Q: What does MN15 give for Al5As2Sb3 (R3m)?
A: The calculated smallest direct gap is 2.689 eV.

Q: What does DFT (r2SCAN) give for monoclinic Sr₆S₅Se (C2/m)?
A: The calculated smallest direct gap is 3.272 eV.

Task: estimate the QSGW result for orthorhombic Sr₃PbSe₄ (Pmmm).
Answer: calculated smallest direct gap 3.345 eV

Q: What does SOGGA11-X give for tetragonal Ba₂InO₃Br (P4/nmm) ((001) in-plane biaxial strain of -1%)?
A: The calculated smallest direct gap is 5.822 eV.

Task: estimate the PBE0 result for tetragonal CaBeF₄ (I4₁/a) (shear strain of +1.8% between the [110] and [001] directions).
Answer: calculated smallest direct gap 11.14 eV, energy relative to the unstrained cell 0.469 meV/atom and shear stress 0.761 GPa

Experiment gives CdBiO2I (alloy, I4/mmm) a band gap of 2.52 eV (nanostructure, optical absorption edge).
Task: estimate the DSH result for tetragonal CdBiO₂I (I4mm).
Answer: calculated smallest direct gap 3.023 eV and median energy of the optical transitions 6.585 eV

Task: estimate the GW (G0W0@PBEsol) result for Na4BaSb2 (R-3m).
Answer: calculated smallest direct gap 1.440 eV

Q: What does hybrid DFT (HSE06) give for Mg2Zn3S5 (R3m) (+2.25% shear strain between [1-100] and [11-20])?
A: The calculated smallest direct gap is 3.456 eV, the energy relative to the unstrained cell is 0.927 meV/atom and the shear stress is 0.628 GPa.

Q: What does HSE12 give for tetragonal In₂Al₂PAs₃ (P4̄m2) ((110) in-plane biaxial strain of -1%)?
A: The calculated smallest direct gap is 1.978 eV, the energy relative to the unstrained cell is 1.682 meV/atom and the mean in-plane stress, positive in tension is -1.099 GPa.

Task: estimate the DD-r²SCANH result for monoclinic IBr (P2₁/c) (at 1 GPa).
Answer: calculated smallest direct gap 2.099 eV

Q: What does HISS give for tetragonal CdGeN₂ (I4̄m2)?
A: The calculated smallest direct gap is 2.546 eV, the elastic constant C11 is 78.78 GPa, the elastic constant C12 is 16.97 GPa, the elastic constant C13 is 65.79 GPa, the elastic constant C33 is 205.9 GPa and the elastic constant C44 is -24.80 GPa.

Task: estimate the SOGGA11-X result for monoclinic AgAuCl₄ (C2/c).
Answer: calculated smallest direct gap 3.794 eV

Task: estimate the r²SCAN+D4 result for In2Al5Sb4As3 (R3m).
Answer: calculated smallest direct gap 0.778 eV

Task: estimate the SCAN+rVV10 result for rhombohedral CsNbBr₆ (R3̄m).
Answer: calculated smallest direct gap 1.586 eV

When PtS (P42/mmc) is measured, the optical gap is 0.8 eV (298 K).
Task: estimate the hybrid DFT (HSE06) result for cooperite (PtS).
Answer: calculated smallest direct gap 1.773 eV

Q: What does hybrid DFT (HSE06) give for ScAlN2 (R3m) (-2% biaxial strain in the (11-20) plane)?
A: The calculated smallest direct gap is 4.333 eV.